Computed values

## La2CdSiO6 (space group #148)
r²SCAN results
calculated smallest direct gap: 4.785 eV

## HfO2 (space group #31)
evGW0@PBEsol results
remark: doubtful: the k-points may have missed a band edge, or a crossing of bands
calculated smallest direct gap: 6.146 eV
lab value: HfO2 (monoclinic, P21/c): smallest direct gap 5.61 eV (powder, 300 K, diffuse reflectance)

## ordered Cd0.25Hg0.75Se0.25Te0.75 (space group #160)
HSE results
calculated smallest direct gap: 0.246 eV

## InBN2 (space group #115)
BLYP results
calculated smallest direct gap: 1.040 eV